According to r2SCAN, Sc_Ca in SrCaNI (R3m) (1 in 7) has a lattice constant a of 3.881 Å, a lattice constant c of 22.47 Å, a mean distance from the doped site to its 3 nearest neighbours of 2.161 Å and a change in volume per atom of -1.687 %.

At the r2SCAN level, TiCoNiCu (Pmmm) shows a lattice constant a of 3.338 Å, a lattice constant b of 3.636 Å and a lattice constant c of 3.815 Å.

In the lab, SrRh2As2 (I4/mmm) shows a = 4.112, c = 11.431 Å (single crystal, single-crystal X-ray diffraction). At the r2SCAN level, SrRh2As2 (I4/mmm) shows a lattice constant a of 4.050 Å, a lattice constant c of 12.14 Å, a density of 7.393 g/cm³, a mean distance to the nearest neighbour of 2.620 Å and a shortest distance between two atoms of 2.447 Å.

According to r2SCAN, PtCu3 (C2/m) has a lattice constant a of 5.259 Å, a lattice constant b of 5.259 Å and a lattice constant c of 7.695 Å.

According to r2SCAN, HfSn2SiO8 (I-4m2) has a lattice constant a of 6.705 Å and a lattice constant c of 6.360 Å.

At the r2SCAN level, RuIrNi2Al4 (R-3m) shows a lattice constant a of 4.150 Å and a lattice constant c of 20.34 Å.

According to r2SCAN, TaPO5 (P4/nmm) has a lattice constant a of 6.453 Å and a lattice constant c of 3.997 Å.

According to r2SCAN, Sb_P (4-fold site) in Ca2Pt7GaP3 (F222) (1 in 12) has a lattice constant a of 5.675 Å, a lattice constant b of 5.674 Å, a lattice constant c of 27.61 Å, a mean distance from the doped site to its 4 nearest neighbours of 2.563 Å and a change in volume per atom of 2.021 %.

At the PBEsol level, GdPd2Ga3 (P6/mmm) shows a lattice constant a of 5.295 Å, a lattice constant c of 4.232 Å, a density of 9.362 g/cm³, a mean distance to the nearest neighbour of 2.685 Å and a mean distance from Ga to its 8 nearest neighbours of 2.629 Å.

In the lab, KPrS2 (R-3m) shows a = 4.185, c = 21.75 Å (α-NaFeO2 type, X-ray diffraction). At the PBEsol level, KPrS2 (R-3m) shows a lattice constant a of 4.138 Å, a lattice constant c of 21.68 Å, a density of 3.782 g/cm³, a mean distance to the nearest neighbour of 2.910 Å and a shortest distance between two atoms of 2.814 Å.

At the r2SCAN level, Pt4AuCu (P4/mmm) shows a lattice constant a of 2.771 Å, a lattice constant c of 11.75 Å, a density of 19.16 g/cm³, a mean distance to the nearest neighbour of 2.704 Å and a shortest distance between two atoms of 2.638 Å.

According to r2SCAN, Se_S (site 1 of 2) in BaTi4S8 (R-3m) (3.12% Se) has a lattice constant a of 6.892 Å, a lattice constant c of 22.84 Å, a mean distance from the doped site to its 3 nearest neighbours of 2.577 Å and a change in volume per atom of 0.096 %.

When FeNi (P4/mmm) is measured, a = 2.533, c = 3.582 Å (tetrataenite, tetraauricupride type, primitive tetragonal cell, Z=1). When FeNi (tetrataenite, P4/mmm) is measured, the density is 8.28 g/cm³. At the PBEsol level, L10 FeNi (P4/mmm) shows a lattice constant a of 2.473 Å, a lattice constant c of 3.525 Å, a density of 8.823 g/cm³, a mean distance to the nearest neighbour of 2.473 Å and a shortest distance between two atoms of 2.473 Å.

According to r2SCAN, Y2HfN3 (P-3m1) has a lattice constant a of 3.347 Å and a lattice constant c of 8.300 Å.

At the r2SCAN+D3(BJ) level, Br_Te (site 2 of 4) in InGa7Te4S4 (P3m1) (1 in 12) shows a lattice constant a of 3.859 Å, a lattice constant c of 32.72 Å, a mean distance from the doped site to its 3 nearest neighbours of 2.633 Å and a change in volume per atom of -0.377 %.

At the PBEsol level, a (10-10)-oriented film of MgSc2SnO6 (about 9 Å thick (on the ordered crystal's own axes)) shows a lattice constant a of 3.358 Å, a lattice constant b of 12.56 Å, a mean distance to the nearest neighbour of 1.996 Å and a height between the outermost atoms of 7.527 Å.

According to HSE06, MgCuP (P63mc) has a lattice constant a of 3.983 Å, a lattice constant c of 6.575 Å, a density of 4.369 g/cm³, a mean distance to the nearest neighbour of 2.476 Å and a shortest distance between two atoms of 2.395 Å.

According to r2SCAN, La substituting for Ti (site 6 of 6) in Ti5O9 (P-1) (1 in 10) has a lattice constant a of 5.704 Å, a lattice constant b of 7.289 Å, a lattice constant c of 8.748 Å, a mean distance from the doped site to its 6 nearest neighbours of 2.333 Å and a change in volume per atom of 6.413 %.

According to r2SCAN, Co_Fe in cubic perovskite strontium ferrate(IV) (Pm-3m) (1 in 8) has a lattice constant a of 3.814 Å and a change in volume per atom of -1.022 %.

According to r2SCAN+D3(BJ), Ta_Ga in gallium(II) sulfide (R-3m) (1 in 14) has a lattice constant a of 3.607 Å, a lattice constant c of 23.15 Å, a mean distance from the doped site to its 4 nearest neighbours of 2.434 Å and a change in volume per atom of 0.699 %.

According to r2SCAN, MgSc4ZnO8 (R3m) has a lattice constant a of 6.203 Å and a lattice constant c of 14.88 Å.

At the r2SCAN+D3(BJ) level, Hf2TiS2Se4 (P-3m1) shows a lattice constant a of 3.648 Å and a lattice constant c of 18.05 Å.

According to r2SCAN, O_N in Zr2InN (P21/m) (1 in 8) has a lattice constant a of 3.256 Å, a lattice constant b of 4.642 Å, a lattice constant c of 9.255 Å, a mean distance from the doped site to its 6 nearest neighbours of 2.315 Å and a change in volume per atom of -0.102 %.

At the HSE06 level, H_O (site 1 of 4) in monazite-type lanthanum vanadate (1 in 16) shows a lattice constant a of 6.755 Å, a lattice constant b of 7.230 Å, a lattice constant c of 8.452 Å, a mean distance from the doped site to its nearest neighbour of 1.687 Å and a change in volume per atom of -0.277 %.